compound & symmetry & case & theory & remark & result & experiment \\
\hline
SrRh$_{4}$P$_{3}$ & P4/mmm, no. 123 & - & optB86b-vdW & - & density of states N(E) averaged over approximately E$_{F}$ ± 0.2 eV 0.354 states/eV per atom & - \\
InBiSe$_{2}$ & P4/mmm, no. 123 & - & revTPSS & doubtful & density of states N(E) averaged over approximately E$_{F}$ ± 0.2 eV 0.449 states/eV per atom; average v$_{F}$ 4.732 10⁵ m/s & - \\
RhNi$_{3}$Cu$_{3}$Al & R3m, no. 160 & - & SOGGA & - & density of states N(E) averaged over approximately E$_{F}$ ± 0.2 eV 0.829 states/eV per atom & - \\
Ta$_{3}$Ni & Pm-3n, no. 223 & - & HSE06 & - & density of states N(E) averaged over approximately E$_{F}$ ± 0.2 eV 0.665 states/eV per atom & - \\
V$_{3}$Mn$_{4}$Ga & R-3m, no. 166 & - & r2SCAN & doubtful & density of states N(E) averaged over approximately E$_{F}$ ± 0.2 eV 0.478 states/eV per atom; spin polarisation in the vicinity of the Fermi level 17.70 %; maximum site-projected spin moment 3.144 μ_B & - \\
cubic LaTiO$_{3}$ & Pm-3m, no. 221 & at p = 16 GPa & mBEEF & - & density of states N(E) averaged over approximately E$_{F}$ ± 0.2 eV 0.391 states/eV per atom & - \\
HfPd4In3 & R-3m & - & PBEsol+SOC & - & density of states N(E) averaged over approximately E$_{F}$ ± 0.2 eV 0.485 states/eV per atom & - \\
Fe$_{7}$Ge & I4/mmm, no. 139 & - & TPSS & - & density of states N(E) averaged over approximately E$_{F}$ ± 0.2 eV 0.808 states/eV per atom; spin polarisation in the vicinity of the Fermi level -38.15 %; maximum site-projected spin moment 2.452 μ_B & - \\
B2 IrAl & Pm-3m & +1.5% uniaxial strain along [001], other dimensions held & HSE06 & doubtful: the average over energy may be far from the value at the Fermi level itself, and can even change the other way & density of states N(E) averaged over approximately E$_{F}$ ± 0.2 eV 0.176 states/eV per atom & - \\
AlNiO$_{3}$ & R3c, no. 161 & at the lattice parameters of TiNiO$_{3}$ & r2SCAN & - & density of states N(E) averaged over approximately E$_{F}$ ± 0.2 eV 0.212 states/eV per atom; spin polarisation in the vicinity of the Fermi level 100 %; Voigt–Reuss–Hill shear modulus 55.98 GPa; aggregate Young's modulus Y (VRH) 145.2 GPa; elastic modulus C$_{11}$ 220.0 GPa; elastic modulus C$_{12}$ 103.0 GPa & - \\
ordered LaCuAl$_{0.5}$Ga$_{2.5}$ & Amm2, no. 38 & +2.4% [001] uniaxial strain & vdW-DF3-opt1 & - & density of states N(E) averaged over approximately E$_{F}$ ± 0.2 eV 0.344 states/eV per atom & - \\
TaIrCo$_{2}$ & Amm2, no. 38 & - & r2SCAN & - & density of states N(E) averaged over approximately E$_{F}$ ± 0.2 eV 0.728 states/eV per atom & - \\
Ti7AlN2 & Fm-3m & - & HSE06 & - & density of states N(E) averaged over approximately E$_{F}$ ± 0.2 eV 0.854 states/eV per atom & - \\
Mg$_{2}$Ga & P-62m, no. 189 & - & mBEEF & - & density of states N(E) averaged over approximately E$_{F}$ ± 0.2 eV 0.322 states/eV per atom & - \\
Nb2SiC & P63/mmc & - & r2SCAN & - & density of states N(E) averaged over approximately E$_{F}$ ± 0.2 eV 0.325 states/eV per atom & - \\
ScIr$_{2}$Al & Fm-3m, no. 225 & - & PBEsol & - & density of states N(E) averaged over approximately E$_{F}$ ± 0.2 eV 0.071 states/eV per atom; Voigt–Reuss–Hill shear modulus 115.9 GPa; aggregate Young's modulus Y (VRH) 294.6 GPa; elastic modulus C$_{11}$ 357.2 GPa; elastic modulus C$_{12}$ 142.2 GPa; elastic modulus C$_{44}$ 121.9 GPa & - \\
CuZnGaO$_{3}$ & P3m1, no. 156 & at the lattice parameters of CuZnAlO$_{3}$ & rev-vdW-DF2 & - & density of states N(E) averaged over approximately E$_{F}$ ± 0.2 eV 0.761 states/eV per atom & - \\
La$_{3}$Zn$_{2}$Hg$_{4}$ & C2/m, no. 12 & at the lattice parameters of La$_{3}$Zn$_{2}$In$_{4}$ & PBEsol & - & density of states N(E) averaged over approximately E$_{F}$ ± 0.2 eV 0.968 states/eV per atom & - \\
NbMo$_{2}$Ru$_{3}$ & P-6m2, no. 187 & - & r2SCAN & - & density of states N(E) averaged over approximately E$_{F}$ ± 0.2 eV 0.943 states/eV per atom & - \\
ZrTaCr2C4 & R-3m & - & HLE17 & - & density of states N(E) averaged over approximately E$_{F}$ ± 0.2 eV 0.325 states/eV per atom; spin polarisation in the vicinity of the Fermi level 54.39 %; maximum site-projected spin moment 2.698 μ_B & - \\
TiCu$_{2}$Pt & P4/mmm, no. 123 & at the lattice parameters of TiRu$_{2}$Pt & PBEsol & - & density of states N(E) averaged over approximately E$_{F}$ ± 0.2 eV 1.306 states/eV per atom; average v$_{F}$ 2.282 10⁵ m/s; spin polarisation in the vicinity of the Fermi level 9.21 %; maximum site-projected spin moment 0.356 μ_B & - \\
Pd$_{3}$Ag$_{2}$ & P4/mmm, no. 123 & -1% isotropic strain within the (001) plane & HSE06 & - & density of states N(E) averaged over approximately E$_{F}$ ± 0.2 eV 0.427 states/eV per atom; E(ε) − E(0) 1.376 meV atom⁻¹; ⟨σ$_{∥}$⟩ (tension positive) -1.613 GPa & - \\
MgZnSSe & P2/m & at 6 GPa & r2SCAN & - & density of states N(E) averaged over approximately E$_{F}$ ± 0.2 eV 0.114 states/eV per atom & - \\
FeCo4In5 & P4/mmm & - & r2SCAN & - & density of states N(E) averaged over approximately E$_{F}$ ± 0.2 eV 0.580 states/eV per atom; spin polarisation in the vicinity of the Fermi level -32.85 %; maximum site-projected spin moment 2.729 μ_B & - \\
HfZrB4 & P6/mmm & -2% biaxial strain in the (10-10) plane & r2SCAN & - & density of states N(E) averaged over approximately E$_{F}$ ± 0.2 eV 0.097 states/eV per atom; E(ε) − E(0) 16.31 meV atom⁻¹; ⟨σ$_{∥}$⟩ (tension positive) -13.48 GPa & - \\
HfZr2NiSi4 & Pm & -2.25% biaxial strain in the (010) plane, other dimensions held & LDA & - & density of states N(E) averaged over approximately E$_{F}$ ± 0.2 eV 0.509 states/eV per atom & - \\
NbMo8 & I4/mmm & +1% biaxial strain in the (001) plane, other dimensions held & HSE06 & - & density of states N(E) averaged over approximately E$_{F}$ ± 0.2 eV 0.407 states/eV per atom & - \\
Rh$_{3}$Te$_{2}$ & R32, no. 155 & - & HSEsol & - & density of states N(E) averaged over approximately E$_{F}$ ± 0.2 eV 0.444 states/eV per atom & - \\
TaPtSe$_{4}$ & P2/m, no. 10 & - & PBEsol & - & density of states N(E) averaged over approximately E$_{F}$ ± 0.2 eV 0.515 states/eV per atom & - \\
ordered W$_{0.5}$Mo$_{0.5}$Ru & P4/mmm, no. 123 & - & rMS-RPBEl & - & density of states N(E) averaged over approximately E$_{F}$ ± 0.2 eV 0.986 states/eV per atom; average v$_{F}$ 5.367 10⁵ m/s & - \\
NbCu$_{8}$ & I4/mmm, no. 139 & at the lattice parameters of NbRh$_{8}$ & PBEsol & - & density of states N(E) averaged over approximately E$_{F}$ ± 0.2 eV 0.717 states/eV per atom & - \\
UAu$_{2}$ & P6/mmm, no. 191 & - & BEEF-vdW & not the ground state & density of states N(E) averaged over approximately E$_{F}$ ± 0.2 eV 1.717 states/eV per atom; average v$_{F}$ 2.122 10⁵ m/s; spin polarisation in the vicinity of the Fermi level 47.94 %; maximum site-projected spin moment 2.826 μ_B & ordered moment = 1 μB (for U, 2 K, magnetometry and neutron diffraction) \\